DFT results

Formula & Space group & System & Method & Cell volume per atom [Å³ per atom] & experiment \\
\hline
MoCo2B4 & Immm & +3% biaxial strain in the (010) plane & PBEsol & 8 & unstrained MoCo2B4 (Immm): volume = 8.34 Å³/atom (diffraction) \\
TiTa & P3m1 & - & PET-MAD-S 1.6 (machine-learned potential) & 18 & - \\